When CsGaS2-mC16 in #15 is calculated with r2SCAN meta-GGA, the magnetic moment is 0.00 μB/atom.
When HoCrTeO6 in #163 is calculated with r2SCAN+U+rVV10 with the gap of HSE06, with independent particles, the extinction coefficient κ of the film at a wavelength of 248 nm is 0.12 and the n (film, λ = 248 nm) is 2.26.
We ran r2SCAN+rVV10 on Ba2SrIr in #63 and found that its bulk modulus K is 20 GPa.
When the LiIn5O8(311) surface in #216 is calculated with r2SCAN meta-GGA (remark: may be polar), the surface formation energy is 1.19 J/m2.
When Ag2Al2TeS3 in #5 is calculated with phonons at Γ and the response to a field (r2SCAN), the low-frequency dielectric constant used as input to AMSET is 8.4 and the effective PO phonon energy ħω_PO is 35 meV.
We ran r2SCANh on lutetium disilicate in #12 and found that its electronic contribution to the dielectric constant is 3.01, its minimum optical phonon frequency at q = 0 is 92 1/cm and its maximum zone-center phonon frequency with LO-TO splitting is 1183 1/cm.
When HgBeS2 in #122 is calculated with r2SCAN meta-GGA (remark: without LO-TO splitting), the top zone-centre optical mode is 522 1/cm.
When Ag3PSe4 in #31 is calculated with r2SCAN meta-GGA (remark: without LO-TO splitting), the top zone-centre optical mode is 419 1/cm.
We ran r2SCAN meta-GGA on ZrNb2O6 in P42/mnm and found that its formation energy is -3.02 eV per atom.
We ran r2SCAN meta-GGA on the (100) facet of Ni3(PO4)(P2O7) in #14 and found that its work function is 8.52 eV.
When the Ti6MoCo5(001) surface in #71 is calculated with r2SCAN meta-GGA, the work function is 4.28 eV.
When LiFeP in #129 is calculated with r2SCAN meta-GGA, the magnetic moment is 0.00 μB/atom.
We ran r2SCAN meta-GGA on Cr5B3 in I4/mcm and found that its magnetic moment is 0.00 μB/atom.
When ordered Hf0.5Ti0.5N in #166 is calculated with r2SCAN, from the Fermi surface, the mean intraband plasma frequency is 6.98 eV.
In experiments on InGeTe3 (R-3), the thermal conductivity is 0.75 W/(m K) (polycrystal, 95% dense, 295 K, laser flash). When InGeTe3 in #148 (temperature: 300, grain: 20) is calculated with Boltzmann equation in r2SCAN+rVV10 (remark: relaxed again to a c axis 7% shorter than its try's), the orientation-averaged phonon thermal conductivity at room temperature from r²SCAN Boltzmann transport calculations is 1.75 W/mK, the minimum over directions of the lattice thermal conductivity κ_l at room temperature from r2SCAN Boltzmann transport is 0.72 W/mK, the κ_ph anisotropy ratio (max/min, 300 K, r2SCAN-BTE) is 3.15, the mean ratio of phonon line width to phonon frequency at room temperature (DFT-BTE, r2SCAN) is 2.63 %, the ratio of coherence conductivity κ_c to total lattice thermal conductivity κ_L at room temperature (BTE with the r2SCAN functional) is 5.78 % and the average lattice thermal conductivity at room temperature for a grain size of 20 nm (r2SCAN) is 0.744 W/mK.
When NiMnO2(OH) in Cmc21 is calculated with r2SCAN meta-GGA, the maximum longitudinal piezoelectric coefficient d_33 is 2.8 pC/N, the maximum longitudinal piezoelectric stress coefficient is 0.39 C m⁻², the max. clamped-film piezoelectric constant e31,f is 0.39 C m⁻², the hydrostatic charge constant (d_h) is 0.8 pC/N, the minimum principal converse piezoelectric coefficient d with the field along the polar axis is -1.69 pC/N and the max. piezoelectric shear coefficient d_shear is 3.7 pC/N.